[DFT (PBE)] monoclinic AgMo₃ in P2/m, monoclinic, +1.5% axial strain in the [100] direction: DOS within ~0.2 eV of E_F = 0.723 states/eV per atom
[r2SCAN+SOC] tetragonal Al₆NbW in P4/mmm, tetragonal: DOS within ~0.2 eV of E_F = 0.395 states/eV per atom
[DFT (PBE)] rock-salt iron(II) oxide, initial space group I4/mmm: DOS within ~0.2 eV of E_F = 0.680 states/eV per atom, near-E_F spin polarization = -99.39 %, largest on-site spin moment = 3.618 μ_B, E − E_rocksalt = 0.05 meV per atom; vs measured: ordered moment 4.03 μB (for Fe, for the composition Fe₀.₉₉O, at 8 K, by neutron diffraction, on a powder)
[DFT (PBE)] cubic N₄ScTi₃ in Pm-3m, cubic: DOS within ~0.2 eV of E_F = 0.388 states/eV per atom